Computed values

In experiments on HfN (Fm-3m), the formation enthalpy is -1.936 eV/atom (298.15 K). PBEsol predicts that delta-HfN (remark: doubtful: it includes the strain energy of another functional's geometry) has a formation energy of -1.89 eV/atom.
When Cu2HgI4 (I-42m) is measured, the band gap is 1.96 eV (film, optical measurement). PBE predicts that the (101) tetragonal Cu2HgI4 surface (16.7 Å thin film) has a theoretical band gap of 0.85 eV.
r2SCAN gives the (001) rock-salt PbSe surface (space group Fm-3m, cubic) (6.2 Å thin film) a mean distance to the nearest neighbour of 2.796 Å, a distance between the film's outermost nuclei of 2.825 Å and a shortest distance between two atoms of 2.796 Å.
optB86b-vdW predicts that a 2D sheet of CuO2Sn (space group P4mm, tetragonal) (3 layers thick) (remark: doubtful) has a work function of 5.40 eV.
As measured, Nb (Im-3m) has a mean surface energy of 2.1 J/m² (high temperature, printed temperature unit doubtful). SevenNet-0 (machine-learned potential) gives the (110) bcc Nb surface (14.0 Å thin film) a surface energy of 2.42 J/m2.
PBEsol predicts that V substituting for Ti (site 3 of 3) in ZrTi3Si4 (space group Pm) (8.33% V) has a density of states within about 0.4 eV of the Fermi level of 0.433 states/eV per atom.
revPBE+D3(BJ) gives a nitrogen atom occupying an oxygen lattice site (site 4 of 6) in AlGaMg3O6 (space group R3m, rhombohedral) (substituted fraction x = 1/24) a net spin moment of the cell of 1 μB and a largest spin moment on one atom of 0.847 μB.
In experiments on MgW (P2/c), the volume is 32.58 Å³/atom (diffraction). PBE gives MgW (space group Cmmm, orthorhombic) a volume of 17.1 Å³/atom.
PBE predicts that the (110) GeSn surface (space group F-43m, cubic) (11.0 Å thick hydrogen-passivated film) has an electron affinity of 4.16 eV.
Measurements on undoped N4Si3 (amorphous) find a band gap of 4.8 eV (photoelectron spectroscopy). HSE06@PBE predicts that a carbon atom occupying a nitrogen lattice site (site 1 of 2) in beta-N4Si3 (space group P6_3/m, hexagonal) (substituted fraction x = 1/16) has a theoretical widest gap near the Fermi level of 3.115 eV, a theoretical gap between filled and empty levels of 1.912 eV, a net spin moment of the cell of 1 μB and a largest spin moment on one atom of 0.226 μB.
revPBE predicts that a (110) slab of CoTi (t ≈ 8 Å, outermost Ti atoms replaced with Zr) has a density of states within about 0.2 eV of the Fermi level of 0.759 states/eV per atom.
r2SCAN gives Ni substituting for Rh in Zr2Rh (space group I4/mcm) (1 in 8) a lattice constant a of 6.495 Å, a lattice constant c of 5.586 Å, a mean distance from the doped site to its 10 nearest neighbours of 2.759 Å and a change in volume per atom of -1.225 %.
LDA predicts that a 2D sheet of Bi3SSbSeTe4 (remark: doubtful) has an electron affinity of 4.54 eV.
When CaF2 (Fm-3m) is measured, the band gap is 12.0 eV (298 K). HSE06@PBE predicts that CaF2 (space group Fm-3m, cubic) has a theoretical widest gap near the Fermi level of 9.212 eV and a theoretical gap between filled and empty levels of 9.212 eV.
PBEsol predicts that the (010) AgF4H2Na surface (space group C2/m, monoclinic) (7.0 Å thin film) has an electron affinity of 3.13 eV.
PBE gives AlAs3In2 (space group I-4m2, tetragonal) a lattice constant a of 4.253 Å and a lattice constant c of 18.10 Å.
PBE gives AlGaInS6Sc (space group R3, rhombohedral) a formation energy of -0.96 eV/atom.
Measurements on GaN (P63mc) find a volume of 11.52 Å³/atom (diffraction). PBEsol gives wurtzite GaN (space group P6_3mc, hexagonal) a volume of 11.4 Å³/atom.
Experimentally, undoped O3Rh2 (I, R-3c) has a band gap of 1.4 eV. HSEsol gives a neutral vacant oxygen site in α-O3Rh2 (periodic cell with 40 atoms) a theoretical widest gap near the Fermi level of 1.467 eV and a theoretical gap between filled and empty levels of 1.467 eV.
LDA gives Co3FeRh4Sc4 (space group P2/m, monoclinic) a density of states within about 0.4 eV of the Fermi level of 1.077 states/eV per atom, a spin polarisation near the Fermi level of -18.20 % and a largest spin moment on one atom of 2.102 μB.
r2SCAN predicts that the (11-20) Cd2HgS5Zn2 surface (space group R3m, rhombohedral) (4.0 Å thin film) has an ionization energy of 6.17 eV.
PBE0@PBE gives the (001) ClTl surface (space group Fm-3m, cubic) (16.3 Å thin film) an electron affinity of 2.25 eV.
r2SCAN predicts that Ba2MoO8W (space group I-4, tetragonal) (remark: doubtful: it includes the strain energy of another functional's geometry) has a formation energy of -2.82 eV/atom.
r2SCAN predicts that the (101) As2BaCo2 surface (space group I4/mmm, tetragonal) (7.4 Å thin film) (remark: doubtful) has a net magnetic moment of 0.14 μB/atom.